Simulation summary

## tetragonal PdCo8 [I4/mmm], (001)-plane biaxial strain: +3%
r2SCAN+rVV10 results
mean atomic volume: 11.4 A^3/atom

## orthorhombic TaWSi2 [Amm2]
DFT-PBEsol results
D(E) averaged from about 0.2 eV below to about 0.2 eV above E_F: 0.562 states/eV per atom
avg. Fermi velocity v_F: 3.564 10⁵ m/s
G_Hill: 93.29 GPa
modulus of elasticity (Hill average): 245.0 GPa
unscreened plasma energy averaged over polarisation directions: 3.988 eV
direction-averaged ρλ: 13.64 10⁻¹⁶ Ω m²

## triclinic AgAuBr2Cl2 [P-1], (001)-plane biaxial strain: -1.5%
HSE03 results
calculated smallest direct gap: 1.207 eV

## trigonal RbYTe2 [P-3m1]
DFT-r2SCAN results
ρ: 4.688 g/cm³
average nearest-neighbor distance: 3.260 Å
unit cell dimension a: 4.494 Å
c-axis length: 8.699 Å
average distance from the Rb site to its 6 nearest neighbors: 3.690 Å

## triclinic CdInGaTe2S2 [P1]
PBE0 results
calculated band gap E_g: 2.54 eV

## hexagonal Ti2S [P6_3/mmc], keeping the Zr2S lattice
HSEsol results
D(E) averaged from about 0.2 eV below to about 0.2 eV above E_F: 0.541 states/eV per atom

## orthorhombic Fr4BiAsP4 [Fmm2]
DFT-r2SCAN results
unit cell dimension a: 10.13 Å
length of lattice vector b: 10.63 Å
c-axis length: 15.53 Å
ρ: 5.164 g/cm³
average nearest-neighbor distance: 2.859 Å

## MgZn2HgTe4 [Pm]
BLYP results
calculated band gap E_g: 0.56 eV

## tetragonal Ga2AlP2As [I-4m2]
DD-RSH-CAM results
calculated band gap E_g: 2.11 eV

## SrMgCd5 [I-4m2]
DFT-r2SCAN results
electrical resistivity at 300 K: 13.7 μΩ-cm

## monoclinic ZrSe3 [P2_1/m], -1% [010] uniaxial strain
optPBE-vdW results
mean atomic volume: 25.0 A^3/atom
experimental value: unstrained ZrSe3 (P21/m): volume = 23.74 Å³/atom (diffraction)

## monoclinic ZnSeF [C2], (001)-plane biaxial strain: +2.4%
DFT-HSE06 results
longest F bond length in the first coordination shell: 1.945 Å
(001) out-of-plane strain: -0.989 %